We ran PBE+U on Cs3CuNiO4 (space group Cmcm) and found that its maximum local spin moment is 0.000 μ_B.
When Cs2FeS2O8 (space group R-3m) is calculated with PBE+U, the maximum local spin moment is 3.800 μ_B.
When unstrained La2Mn2O3Se2 (I4/mmm) is measured, the ordered moment is 4.147 μB (for Mn, 6 K, neutron powder diffraction). We ran r²SCAN on La2Mn2O3Se2 (space group I4/mmm) (-1% uniaxial strain along [100]) and found that its maximum local spin moment is 3.920 μ_B, its ΔE vs. the undeformed cell is 0.757 meV/atom and its axial stress under uniaxial loading (tensile positive) is -1.360 GPa.
We ran r²SCAN on BiTlCo$_2$O$_6$ (space group P4mm) and found that its maximum local spin moment is 2.840 μ_B.
We ran r²SCAN on Cu$_2$NiZr$_2$F$_{14}$ (space group C2/m) and found that its maximum local spin moment is 1.780 μ_B.
Measurements on MnBr2 (CdI2 type, P-3m1) find an ordered moment of 5 μB (for Mn). When MnBr$_2$ (space group C2/m) is calculated with MS2, the maximum local spin moment is 4.477 μ_B.
We ran r²SCAN on SrNi$_3$O$_4$ (space group R-3c) and found that its maximum local spin moment is 0.940 μ_B.
When Ag$_2$Cr$_3$SbO$_8$ (space group R-3m) is calculated with PBE+U, the maximum local spin moment is 3.010 μ_B.
When Sr2GaMnO5F (space group Pmmm) (+4.5% shear strain between [100] and [001]) is calculated with HSE (remark: not the ground state), the maximum local spin moment is 2.531 μ_B.
We ran PBE+U on BiRh$_2$CrO$_6$ (space group R3) and found that its maximum local spin moment is 2.970 μ_B.
We ran r²SCAN on SrCr$_2$Ga$_2$O$_7$ (space group C2/c) and found that its maximum local spin moment is 2.850 μ_B.
We ran r²SCAN on Mn$_2$FeP$_2$O$_8$ (space group P2$_1$/c) and found that its maximum local spin moment is 4.580 μ_B.
We ran PBE+U on Li$_4$RuCoO$_6$ (space group C2) and found that its maximum local spin moment is 1.900 μ_B.
When FePO3 (space group R3m) (-1% biaxial strain in the (0001) plane) is calculated with GGA-PBEsol, the maximum local spin moment is 3.735 μ_B, the ΔE vs. the undeformed cell is 2.311 meV/atom and the mean in-plane normal stress in the tension-positive convention is -2.577 GPa.
We ran PBE+U on NaGd$_3$F$_{10}$ (space group Fm-3m) and found that its maximum local spin moment is 6.830 μ_B.
We ran PBE+U on Ba$_2$GdTaO$_6$ (space group I4/m) and found that its maximum local spin moment is 6.830 μ_B.